DFT results

BaPd6Ge4 (P-6m2)
functional: r2SCAN+SOC
near-Fermi-level density of states (DOS, window half-width ≈ 0.4 eV): 0.412 states/eV per atom

triclinic Sr8In2P (P-1), V_Sr⁰ defect (7-fold site), 33 atoms/cell
functional: SOGGA
near-Fermi-level density of states (DOS, window half-width ≈ 0.4 eV): 0.930 states/eV per atom

MgNi2O4 (Cmcm), Ge substituting for Ni, 1 in 12
functional: DFT (r2SCAN)
near-Fermi-level density of states (DOS, window half-width ≈ 0.4 eV): 0.159 states/eV per atom
spin polarization ratio near the Fermi energy: 93.62 %
total spin magnetic moment of the cell: 12 Bohr magnetons
highest spin moment of any atom: 1.327 Bohr magnetons

hexagonal LaYNi4Ga2 (P-6m2)
functional: DFT (PBEsol)
near-Fermi-level density of states (DOS, window half-width ≈ 0.4 eV): 0.630 states/eV per atom

cubic NdTl3 (Pm-3m)
functional: PBEsol+SOC
near-Fermi-level density of states (DOS, window half-width ≈ 0.4 eV): 1.871 states/eV per atom
highest spin moment of any atom: 3.144 Bohr magnetons
maximum magnitude of the site-projected orbital moment: 2.498 Bohr magnetons

Zr2Ta3Ir (P63/mmc)
functional: hybrid DFT (HSE06)
near-Fermi-level density of states (DOS, window half-width ≈ 0.4 eV): 0.476 states/eV per atom

monoclinic Ti3Co2Pd2As4 (Pm), Pt_Pd defect (10-fold site), site fraction 1/6
functional: r2SCAN+SOC
near-Fermi-level density of states (DOS, window half-width ≈ 0.4 eV): 0.632 states/eV per atom

tetragonal CaScGa (P4/nmm), Ge_Ga defect, site fraction 1/8
functional: DFT (r2SCAN)
remark: doubtful: the average over energy may be far from the value at the Fermi level itself, and can even change the other way
near-Fermi-level density of states (DOS, window half-width ≈ 0.4 eV): 0.497 states/eV per atom

orthorhombic Ti3VS8 (Immm)
functional: MS-PBEl
near-Fermi-level density of states (DOS, window half-width ≈ 0.4 eV): 0.310 states/eV per atom
spin polarization ratio near the Fermi energy: 72.56 %
highest spin moment of any atom: 1.320 Bohr magnetons

rhombohedral Sc2Ru3Ni (R-3m), Zr_Sc defect, site fraction 1/8
functional: DFT (PBEsol)
near-Fermi-level density of states (DOS, window half-width ≈ 0.4 eV): 0.867 states/eV per atom

cubic Rh2CuSi (Fm-3m), Zn_Cu defect, site fraction 1/8
functional: optB88-vdW
near-Fermi-level density of states (DOS, window half-width ≈ 0.4 eV): 0.384 states/eV per atom

cubic CoSe2 (Pa-3)
functional: DFT (PBEsol)
near-Fermi-level density of states (DOS, window half-width ≈ 0.4 eV): 0.714 states/eV per atom

orthorhombic V2NbMoTe8 (Pmm2)
functional: DFT-LDA
near-Fermi-level density of states (DOS, window half-width ≈ 0.4 eV): 0.605 states/eV per atom
spin polarization ratio near the Fermi energy: -8.43 %
highest spin moment of any atom: 1.043 Bohr magnetons

monoclinic HfTi3Ni3Si5 (Pm)
functional: HLE17
near-Fermi-level density of states (DOS, window half-width ≈ 0.4 eV): 0.730 states/eV per atom

hexagonal Ti10Ga3As3 (P-62m), Nb_Ti defect (next to 2 As, 3 Ga and 10 Ti), site fraction 1/20
functional: DFT (r2SCAN)
near-Fermi-level density of states (DOS, window half-width ≈ 0.4 eV): 0.708 states/eV per atom

tetragonal Ti3Cu (P4/mmm), V_Ti⁰ defect (next to 12 Ti), 32 atoms/cell
functional: DFT (PBEsol)
remark: doubtful: the average over energy may be far from the value at the Fermi level itself, and can even change the other way
near-Fermi-level density of states (DOS, window half-width ≈ 0.4 eV): 1.126 states/eV per atom

Ti4SiN2 (Cmcm), neutral Ti-on-Si antisite, 42-atom cell
functional: BEEF-vdW
near-Fermi-level density of states (DOS, window half-width ≈ 0.4 eV): 0.578 states/eV per atom

cubic Cr6GaAs (Pm-3), Hg_Ga defect, site fraction 1/4
functional: LAK
near-Fermi-level density of states (DOS, window half-width ≈ 0.4 eV): 0.764 states/eV per atom

trigonal Zr8Ge2C3N3 (P-3m1)
functional: r2SCAN+SOC
near-Fermi-level density of states (DOS, window half-width ≈ 0.4 eV): 0.293 states/eV per atom

Heusler ZrNi2In (Fm-3m), Ti_Zr defect, site fraction 1/8
functional: DFT (PBEsol)
near-Fermi-level density of states (DOS, window half-width ≈ 0.4 eV): 0.734 states/eV per atom

tetragonal Pd3Al (P4/mbm)
functional: r2SCAN+SOC
near-Fermi-level density of states (DOS, window half-width ≈ 0.4 eV): 0.539 states/eV per atom

monoclinic Sr2AlTe4 (P2_1/m)
functional: DFT (r2SCAN)
near-Fermi-level density of states (DOS, window half-width ≈ 0.4 eV): 0.074 states/eV per atom

orthorhombic ZrRh2 (Pnma)
functional: HSEsol
near-Fermi-level density of states (DOS, window half-width ≈ 0.4 eV): 0.518 states/eV per atom

Hf2Zr2CN3 (R-3m), neutral Hf vacancy, 32-atom cell
functional: DFT (PBEsol)
near-Fermi-level density of states (DOS, window half-width ≈ 0.4 eV): 0.230 states/eV per atom

orthorhombic MgLa2Pd3As4 (C222), Zn_Pd defect (4-fold site), site fraction 1/9
functional: r2SCAN+rVV10+SOC
near-Fermi-level density of states (DOS, window half-width ≈ 0.4 eV): 0.268 states/eV per atom

cubic CaRhCu4 (F-43m), V_Rh⁰ defect, 24 atoms/cell
functional: r2SCAN+D3(BJ)-ATM
near-Fermi-level density of states (DOS, window half-width ≈ 0.4 eV): 0.381 states/eV per atom

monoclinic Y4SiGeTe2 (P2/m), Bi_Te defect (site 1 of 2), site fraction 1/8
functional: DFT (r2SCAN)
near-Fermi-level density of states (DOS, window half-width ≈ 0.4 eV): 0.276 states/eV per atom

tetragonal Ba2RuZnN (P4/mmm), C_N defect, site fraction 1/6
functional: hybrid DFT (HSE06)
near-Fermi-level density of states (DOS, window half-width ≈ 0.4 eV): 0.468 states/eV per atom

hexagonal YRh3B2 (P6/mmm)
functional: r2SCAN+SOC
near-Fermi-level density of states (DOS, window half-width ≈ 0.4 eV): 0.358 states/eV per atom

half-Heusler MnPtSn
functional: HSE12s
near-Fermi-level density of states (DOS, window half-width ≈ 0.4 eV): 0.416 states/eV per atom
spin polarization ratio near the Fermi energy: -15.32 %
highest spin moment of any atom: 4.572 Bohr magnetons
lab value: ordered moment 3.52 μB (cubic half-Heusler, for Mn, 2 K, powder neutron diffraction)

monoclinic HfSe3 (hafnium triselenide) (P2_1/m), In_Se defect (site 2 of 3), site fraction 1/24
functional: rVV10
near-Fermi-level density of states (DOS, window half-width ≈ 0.4 eV): 0.163 states/eV per atom

Sr2SnGe2 (P4/mbm), neutral Ge-on-Sn antisite, 30-atom cell
functional: DFT (PBEsol)
remark: doubtful: the cell's symmetry or starting geometry may have kept it from a lower structure
near-Fermi-level density of states (DOS, window half-width ≈ 0.4 eV): 0.455 states/eV per atom